DFT results

Within r²SCAN+rVV10, cubic Cl₃KMg is found to have a net spin moment of 0.0 μ_B/atom.

AgBiBr₂O in P2₁/m was studied in DFT (PBEsol), where its volume equals 22 Å^3/atom.

Ba2CaGe2O7 in P-421m was studied in r²SCANh, where its ΔEf equals -2.6 eV per atom.

Within r2SCAN meta-GGA, Mn2Ni3Ge in R-3m is found to have a mass density of 7.92 g/cm3, an atomisation energy per atom of 4.35 eV per atom and a density of states at the Fermi level of 0.62 per eV per atom.

Within DFT (PBE), TmPt2B in P6222 is found to have a mass density of 14.65 g/cm3, a decomposition energy (negative if stable) of -70 meV atom⁻¹ and a density of states at the Fermi level of 0.21 per eV per atom.

Within PBEsol+DMFT at 600 K, orthorhombic CoLa₂O₄ is found to have a percentage of magnetic-ion-derived states at the poorer edge of the DMFT gap Eg, reported as 0 if Eg is zero or set by a wide band of 0.0 % and a mean persistent Co moment (DMFT) of 2.8 Bohr magnetons.

Within r2SCAN meta-GGA, BaGe₃Rh in I4mm is found to have a ΔEf of -0.6 eV per atom.

Na5Mn6As6 in Cmm2 was studied in DFT (PBE), where its net spin moment equals 0.0 μ_B/atom.

CuCr2O7 in C2/c was studied in DFT (PBE), where its maximum local magnetic moment equals 0.54 Bohr magnetons, its saturation magnetic polarisation Js equals 0.00 T and its energy change from FM to the most stable non-FM ordering equals -1 meV per magnetic atom.

Within r2SCAN meta-GGA, CFe₆NZn₂ in Amm2 is found to have a volume of 11 Å^3/atom.

KCrCl3 in I4/mcm was studied in r²SCAN+U, where its calculated energy band gap equals 0.0 eV.

F₈HfV in Cmmm was studied in r²SCAN+rVV10, where its mass density equals 5.19 g/cm3, its decomposition energy (negative if stable) equals 75 meV atom⁻¹ and its atomisation energy per atom equals 5.42 eV per atom.

Within HSEsol, RbLiZnSe2 in I-4m2 is found to have a ΔEf of -1.2 eV per atom.

Within r2SCAN meta-GGA, CuLiSe₄Y₂ in P3m1 is found to have a mass density of 4.84 g/cm3, a decomposition energy (negative if stable) of 18 meV atom⁻¹ and an atomisation energy per atom of 4.66 eV per atom.

NaBO2 in Cmc21 was studied in r²SCAN+rVV10, where its net spin moment equals 0.0 μ_B/atom.

Within r2SCAN meta-GGA, RbFeF4 in P-6m2 is found to have a magnetisation μ_0M computed with the r²SCAN functional of 0.00 T.

AgMnO₂ in C2/m was studied in r2SCAN meta-GGA, where its maximum local magnetic moment equals 3.24 Bohr magnetons, its saturation magnetic polarisation Js equals 0.00 T and its energy change from FM to the most stable non-FM ordering equals -54 meV per magnetic atom.

Within r2SCAN meta-GGA, BaLiO₄V in P6₃ is found to have a net spin moment of 0.0 μ_B/atom.

Within r²SCAN+rVV10, α-F₂Pb is found to have a relative Pb(s) contribution to the VB-edge states of 37 %.

Cu₅Na₄O₁₀ in C2/m was studied in r2SCAN meta-GGA, where its mass density equals 4.16 g/cm3, its decomposition energy (negative if stable) equals 46 meV atom⁻¹, its atomisation energy per atom equals 3.76 eV per atom and its density of states at the Fermi level equals 0.37 per eV per atom.

Li₂O₄SiZn in P4̄2m was studied in r2SCAN meta-GGA, where its ΔEf equals -2.5 eV per atom.

When Cl6K2Mo (Fm-3m) is measured, the volume is 26.55 Å³/atom (diffraction). Within r²SCAN+U+rVV10, Cl₆K₂Mo in I4/mmm is found to have a volume of 26 Å^3/atom.

Within r²SCAN+rVV10, Ag₂BaTe₂ in Pnma is found to have a mass density of 6.80 g/cm3, a decomposition energy (negative if stable) of -23 meV atom⁻¹ and an atomisation energy per atom of 3.63 eV per atom.

ordered LiMg₀.₅Zn₀.₅P in I4̄2d was studied in r²SCANh, where its calculated energy band gap equals 2.2 eV.

Within r2SCAN meta-GGA, Al₂MgS₄ in I4̄2m (spin-unpolarized) is found to have a mass density of 2.24 g/cm3 and an atomisation energy per atom of 4.33 eV per atom.

F₆MgTh in Fm3̄m was studied in r2SCAN meta-GGA, where its mass density equals 4.10 g/cm3, its decomposition energy (negative if stable) equals 85 meV atom⁻¹ and its atomisation energy per atom equals 5.74 eV per atom.

Within HSE06 hybrid DFT, As₂Na₄Sr in R3̄m is found to have a calculated energy band gap of 1.1 eV.

Within r²SCAN+U, AuFeO₆Sr₂ in C2/m is found to have a maximum local magnetic moment of 3.82 Bohr magnetons, a saturation magnetic polarisation Js of 0.00 T and an energy change from FM to the most stable non-FM ordering of -122 meV per magnetic atom.

B₂F₂HgO₃ in Cm (temperature: 300) was studied in Boltzmann equation in PET-MAD, on a structure that the potential relaxed and DFT didn't, where its off-diagonal fraction κOD/κL at 300 K (phonon Boltzmann transport, MLFF) equals 5 %, its fraction of the scattering of heat-carrying phonons arising from four-phonon (4ph) processes at 300 K in a Boltzmann transport calculation with a machine learning interatomic potential (MLIP) equals 7 %, its phonon mean free path at 50% cumulative lattice thermal conductivity at 300 K (BTE, machine-learning potential) equals 13.4 nm, its 300 K lattice thermal conductivity (LTC) along a from the Peierls–Boltzmann equation using a machine-learned potential equals 6.92 W/(m·K), its κ_lat along the b axis at 300 K from the phonon Boltzmann equation with a machine-learned potential equals 4.87 W/(m·K) and its lattice thermal conductivity κL in the c direction at 300 K from the phonon BTE with a machine learning interatomic potential equals 2.74 W/(m·K).

Cs2Ca8Pb3Bi2 in I4/mmm was studied in DFT (PBE), where its calculated minimum direct band gap equals 0.93 eV.

Within harmonic phonons (r²SCAN+U, with PBE+U's Born charges), F₆InV in Imma is found to have a softest zone-centre optic mode frequency (r²SCAN+U, negative when imaginary) of 78 cm⁻¹, a highest Γ-point phonon frequency without LO-TO splitting (r2SCAN+U) of 610 cm⁻¹, a minimum phonon frequency over cell-doubling q-points calculated with r2SCAN+U (negative values indicate imaginary modes) of 28 cm⁻¹, a lowest phonon frequency ω_min in r2SCAN+U (negative if imaginary, otherwise set to 0) of 0 cm⁻¹, an upper limit of the r²SCAN+U phonon spectrum of 639 cm⁻¹ and a r²SCAN+U mean phonon frequency ⟨ω⟩ of 281 cm⁻¹.

Within DFT (PBE), B₄CeRe₄ in P4₂/n is found to have a net spin moment of 0.0 μ_B/atom.